GGA-PBEsol run on VSe (#63), 4 GPa finished: highest spin magnetic moment among all atomic sites = 1.980 μB
r²SCAN run on KSrMnO₃ (#64) finished: highest spin magnetic moment among all atomic sites = 3.630 μB
GGA-PBE run on Y₃CoGa₁₀ (#47) finished: highest spin magnetic moment among all atomic sites = 0.000 μB
PBE+U run on LiCo₂Al₃O₈ (#160) finished: highest spin magnetic moment among all atomic sites = 2.690 μB
GGA-PBE run on CoNiC₂O₆ (#148), -0.8% (101̄0) biaxial strain finished: highest spin magnetic moment among all atomic sites = 2.564 μB, strain energy = 0.943 meV atom⁻¹, average in-plane stress (tensile positive) = -1.690 GPa
PBE+D3(BJ) run on PrBiTe₂Cl₂ (#99), uniaxially strained by +1% along [110], zero transverse strain finished: highest spin magnetic moment among all atomic sites = 1.941 μB
PBE+U run on Ba3Mn2MoO9 (P63/mmc) finished: highest spin magnetic moment among all atomic sites = 4.050 μB
r²SCAN run on K2MnV2O7 (P-421m) finished: highest spin magnetic moment among all atomic sites = 4.430 μB
GGA-PBE run on Pb₂MnHgO₄ (#123) finished: highest spin magnetic moment among all atomic sites = 2.560 μB
GGA-PBE run on Ca6NiAu7 (R-3) finished: highest spin magnetic moment among all atomic sites = 0.000 μB
GGA-PBEsol run on CeAgCuGe₂ (#119), +1% (001) biaxial strain finished: highest spin magnetic moment among all atomic sites = 0.721 μB
PBE+U run on SbNi₆AsO₁₂ (#216) finished: highest spin magnetic moment among all atomic sites = 1.690 μB
PBE+U run on Gd₂PdGa₁₀ (#139) finished: highest spin magnetic moment among all atomic sites = 6.940 μB
PBE+U run on CsTiV₂O₇ (#13) finished: highest spin magnetic moment among all atomic sites = 0.600 μB
GGA-PBE run on NdGeSi (#74), -3% (001) biaxial strain finished: highest spin magnetic moment among all atomic sites = 3.067 μB, average in-plane stress (tensile positive) = -1.955 GPa
GGA-PBEsol run on CdMnS₂ (#8), [010] axis strained uniaxially by -1.6% finished: highest spin magnetic moment among all atomic sites = 4.082 μB, strain energy = 0.898 meV atom⁻¹, uniaxial tensile stress (negative in compression) = -0.780 GPa
WC run on SmCo2Al3 (P6/mmm), +1% biaxial strain in the (0001) plane finished: highest spin magnetic moment among all atomic sites = 5.541 μB
GGA-PBEsol run on HfVO₄ (#119), ferromagnetic (001) sheets with alternating magnetization finished: highest spin magnetic moment among all atomic sites = 0.796 μB, ΔE with respect to the FM-initialized state = 11.08 meV per V atom
GGA-PBE run on Hf₂TiVO₈ (#8), +3.6% (001) biaxial strain finished: highest spin magnetic moment among all atomic sites = 1.097 μB
PBE+U run on Cr₅Fe₆AlO₁₆ (#8) finished: highest spin magnetic moment among all atomic sites = 4.280 μB
PBE+U run on Eu₂MgB₂O₆ (#166) finished: highest spin magnetic moment among all atomic sites = 6.740 μB
rVV10+U run on Bi2TiFeO6 (Amm2) finished: highest spin magnetic moment among all atomic sites = 3.748 μB
GGA-PBEsol run on La₃FeAl₂O₉ (#123), -3% (001) biaxial strain, out-of-plane dimension fixed (remark: doubtful) finished: highest spin magnetic moment among all atomic sites = 1.971 μB, strain energy = 34.62 meV atom⁻¹
HSE run on MnCuF4 (Cmmm) finished: highest spin magnetic moment among all atomic sites = 4.033 μB
PBEsol+U run on NiV₂O₆, sheet, +1.5% equibiaxial in-plane strain finished: highest spin magnetic moment among all atomic sites = 1.649 μB
GGA-PBE run on EuSrHfZrO₆ (#216), 4 GPa finished: highest spin magnetic moment among all atomic sites = 6.657 μB
PBE+U run on SrMn₂Si₂O₇ (#63) finished: highest spin magnetic moment among all atomic sites = 4.580 μB
PBE+D3(BJ) run on CaCuCl₄, sheet finished: highest spin magnetic moment among all atomic sites = 0.532 μB
GGA-PBE run on ilmenite-type NiTiO₃, +1.2% (0001) biaxial strain finished: highest spin magnetic moment among all atomic sites = 1.531 μB, strain energy = 3.159 meV atom⁻¹, average in-plane stress (tensile positive) = 4.327 GPa; vs observed: unstrained NiTiO3 (R-3): ordered moment 2.25 μB (powder, for Ni, neutron diffraction)
GGA-PBEsol run on CeLaSb2Te2 (P4mm), -1.5% uniaxial strain along [100], other dimensions held finished: highest spin magnetic moment among all atomic sites = 0.570 μB, strain energy = 2.300 meV atom⁻¹, uniaxial tensile stress (negative in compression) = -1.690 GPa
PBE+U run on EuY₂Se₄ (#62) finished: highest spin magnetic moment among all atomic sites = 6.740 μB
GGA-PBE run on LaFe₄Sn₂ (#136) finished: highest spin magnetic moment among all atomic sites = 2.340 μB